Simulation summary

AuSiAs in R3m was studied in GW (G0W0@r2SCAN), where its calculated lowest direct band-gap energy E_dir equals 1.953 eV.

As measured, MgWO4 (wolframite, P2/c) has a band gap of 4.06 eV (direct, optical absorption). Within DSH, magnesium tungsten oxide in No. 88 is found to have a calculated lowest direct band-gap energy E_dir of 5.823 eV.

In the lab, Sb2Se3 (Pnma) shows a smallest direct gap of 1.22 eV. Within LAK, antimony triselenide in No. 11 is found to have a calculated lowest direct band-gap energy E_dir of 0.680 eV.

Within PBE0+SOC, WCaS4 in No. 88 is found to have a calculated lowest direct band-gap energy E_dir of 2.499 eV.

When unstrained Si (phase not stated) is measured, the smallest direct gap is 3.4 eV (4.2 K, at Γ point). Within rMS-RPBEl, hexagonal diamond silicon (+1.5% biaxial strain in the (0001) plane) is found to have a calculated lowest direct band-gap energy E_dir of 1.185 eV.

Within r2SCAN+SOC, Bi4S5Te in No. 12 is found to have a calculated lowest direct band-gap energy E_dir of 0.166 eV.

PdZrBa2O6 in No. 225 was studied in TPSSh, where its calculated lowest direct band-gap energy E_dir equals 2.211 eV.

Measurements on unstrained CuGaS2 (I-42d) find a band gap of 2.33 eV. Within HISS+SOC, chalcopyrite copper gallium disulfide (-3% uniaxial strain along [110], other dimensions held) is found to have a calculated lowest direct band-gap energy E_dir of 3.008 eV, a strain energy E_s of 7.947 meV/atom and a σ_uniaxial (tensile > 0) of -4.652 GPa.

Within LDA, In3BP3As in Amm2 (remark: doubtful: the gap is so narrow that the bands may be crossed or inverted) is found to have a calculated lowest direct band-gap energy E_dir of 0.138 eV.

ZnPbSSe in No. 186 (at 2 GPa) was studied in HSE, where its calculated lowest direct band-gap energy E_dir equals 2.205 eV.

Measurements on Zn3MgO4 (alloy, P63mc) find a band gap of 3.83 eV (film, optical absorption). Within WC, Zn3MgO4 in No. 215 is found to have a calculated lowest direct band-gap energy E_dir of 1.374 eV.

Within HSE, ZrHf3Ba4O12 in No. 123 is found to have a calculated lowest direct band-gap energy E_dir of 5.047 eV.

Within TASK, ZnCsSb in No. 187 is found to have a calculated lowest direct band-gap energy E_dir of 1.320 eV.

barium diselenide in No. 140 was studied in r²SCAN, where its calculated lowest direct band-gap energy E_dir equals 1.765 eV.

Within B3PW91, Mg2TiO4 in Imma is found to have a calculated lowest direct band-gap energy E_dir of 5.481 eV.

phenacite-type germanium(IV) nitride was studied in HSE, where its calculated lowest direct band-gap energy E_dir equals 3.720 eV.

Within MS1, NbNaK2Se4 in No. 121 is found to have a calculated lowest direct band-gap energy E_dir of 1.915 eV.

Within r2SCAN+D3(BJ), MoWS3Se in No. 156 (+3.6% uniaxial strain along [0001], other dimensions held) is found to have a calculated lowest direct band-gap energy E_dir of 1.131 eV.

As measured, AgAlS2 (I-42d) has a band gap of 3.13 eV (single crystal, room-temperature gap). silver aluminium sulfide in No. 115 was studied in rSCAN, where its calculated lowest direct band-gap energy E_dir equals 2.050 eV.

Experimentally, unstrained WS2 (3R, R3m) has a smallest direct gap of 2.06 eV (77 K, A exciton transition energy, exciton binding not added). 3R-tungsten disulphide in No. 160 (+2.4% biaxial strain in the (0001) plane) was studied in HLE16, where its calculated lowest direct band-gap energy E_dir equals 1.448 eV.

Ag3SeF in No. 146 (on the lattice of Ag3SF) was studied in DD-r2SCANH, where its calculated lowest direct band-gap energy E_dir equals 1.872 eV.

Within r2SCAN0, CdPbSe2 in No. 26 is found to have a calculated lowest direct band-gap energy E_dir of 3.225 eV.

As measured, PbSe0.5Te0.5 (alloy, Fm-3m) has a band gap of 0.3 eV (300 K, optical gap). Within HSE, Pb2SeTe in No. 26 is found to have a calculated lowest direct band-gap energy E_dir of 1.602 eV.

Within HSE, Ca4P2HI in No. 166 is found to have a calculated lowest direct band-gap energy E_dir of 2.606 eV.